With r2SCAN+U, we obtain for LiInMo3O8 [P3m1] a theoretical least direct gap of 2.22 eV.
Calculations on Na5Fe4O9 [Imm2] with r2SCAN+U yield a theoretical least direct gap of 1.53 eV.
With HSE06 hybrid DFT, we obtain for PtBr4 [C2/c] a theoretical least direct gap of 1.90 eV.
With HSE06 hybrid DFT, we obtain for CaNb2N4 [P2/c] a theoretical least direct gap of 2.58 eV.
Calculations on LiBaBr3 [Pnma] with HSEsol yield a theoretical least direct gap of 4.71 eV, a density of 4.63 g/cm³ and an energy above competing phases of 26 meV/atom.
Calculations on Sn2SI2 [C2/m] with HSEsol yield a theoretical least direct gap of 1.98 eV, a theoretical band gap with spin-orbit coupling of 1.78 eV, a density of 4.93 g/cm³ and an energy above competing phases of -1 meV/atom. Experiment gives Sn2SI2 (β, orthorhombic) a density of 5.325 g/cm³.
Calculations on BiMg2VO6 [Cmcm] with r2SCAN+rVV10 yield a theoretical least direct gap of 3.72 eV.
Calculations on Li2Ni3S4 [Fmmm] with DFT (PBE) yield a theoretical least direct gap of 0.78 eV.
With r2SCAN+rVV10, we obtain for Mn2SiSe4 [Pnma] a theoretical least direct gap of 1.01 eV.
With HSE06 hybrid DFT, we obtain for LiHoO2 [I41/amd] (remark: 4f levels left out) a theoretical least direct gap of 5.91 eV.
Calculations on LiTi2Cl6 [Fdd2] with DFT (PBE) yield a theoretical least direct gap of 0.13 eV.
With r2SCAN+D4, we obtain for ordered NTe0.5S1.5 [Pnma] a theoretical least direct gap of 1.65 eV.
Calculations on alpha-Cs3Sb2Cl9 [P-3m1] with HSE06 hybrid DFT yield a theoretical least direct gap of 3.11 eV. Measurements on Cs3Sb2Cl9 (orthorhombic beta phase, Pnma) find an optical gap of 2.86 eV (UV-vis absorption).
With HSE06 hybrid DFT, we obtain for CsNa2H2F [Immm] a theoretical least direct gap of 4.03 eV, a density of 2.92 g/cm³ and an energy above competing phases of 27 meV/atom.
Calculations on stannite-type Cu2ZnSiS4 with HSEsol yield a theoretical least direct gap of 2.57 eV, a density of 4.10 g/cm³ and an energy above competing phases of 7 meV/atom. Measurements on Cu2ZnSiS4 (orthorhombic, Pmn21) find a density of 3.964 g/cm³ (calculated from X-ray cell). Measurements on Cu2ZnSiS4 (wurtz-stannite, Pmn21) find a smallest direct gap of 3.32 eV (300 K).
Calculations on beta-KBiS2 with HSE06 hybrid DFT yield a theoretical least direct gap of 2.46 eV. Experimentally, KBiS2 (alloy, Fm-3m) has a band gap of 1.23 eV (diffuse reflectance).
With r2SCAN+rVV10, we obtain for NaIn5Se5S3 [R3m] a theoretical least direct gap of 0.54 eV.
With HSE06 hybrid DFT, we obtain for BaCu2O2 [I41/amd] a theoretical least direct gap of 2.58 eV.
Calculations on rock salt GeSe [Fm-3m] with HSE06 hybrid DFT yield a theoretical least direct gap of 0.15 eV. In the lab, GeSe (orthorhombic layered, Pnma) shows a smallest direct gap of 1.21 eV (300 K, photoreflectance).
With r2SCAN+U, we obtain for LuCoO3 perovskite [Pnma] a theoretical least direct gap of 1.97 eV.
With r2SCAN meta-GGA, we obtain for CsNiO2 [I-42d] a theoretical least direct gap of 1.17 eV.
Calculations on Lu3AlO6 [R-3] with r2SCANh yield a theoretical least direct gap of 6.07 eV, a density of 8.74 g/cm³ and an energy above competing phases of 35 meV/atom.
With r2SCAN meta-GGA, we obtain for BeB2S4 [I-4] a theoretical least direct gap of 2.72 eV.
Calculations on SrSiAs2 [I-42d] with r2SCANh yield a theoretical least direct gap of 1.84 eV and a density of 4.34 g/cm³.
Calculations on Cs2Li2ZrTe4 [P42/mcm] with DFT (PBE) yield a theoretical least direct gap of 1.79 eV.
Calculations on emplectite BiCuS2 with HSE06 hybrid DFT yield a theoretical least direct gap of 1.49 eV. As measured, BiCuS2 (Pnma) has a band gap of 1.65 eV (approximate value).
With HSE06 hybrid DFT, we obtain for CsBi2GaO5 [C2/m] a theoretical least direct gap of 3.38 eV.
Calculations on TlGeBr3 [Pna21] with HSE06 hybrid DFT yield a theoretical least direct gap of 2.60 eV.
Calculations on KTlGe2I6 [Fm-3m] with r2SCAN meta-GGA yield a theoretical least direct gap of 0.43 eV.
With HSE06 hybrid DFT, we obtain for TlBa2Br5 [I4/mcm] a theoretical least direct gap of 4.68 eV.
With HSE06 hybrid DFT, we obtain for Li5Nd4LuSe2S8 [P-1] (remark: 4f levels left out) a theoretical least direct gap of 2.95 eV and a theoretical band gap with spin-orbit coupling of 2.49 eV.
With r2SCAN meta-GGA, we obtain for CaBe3O4 [C2221] a theoretical least direct gap of 6.26 eV.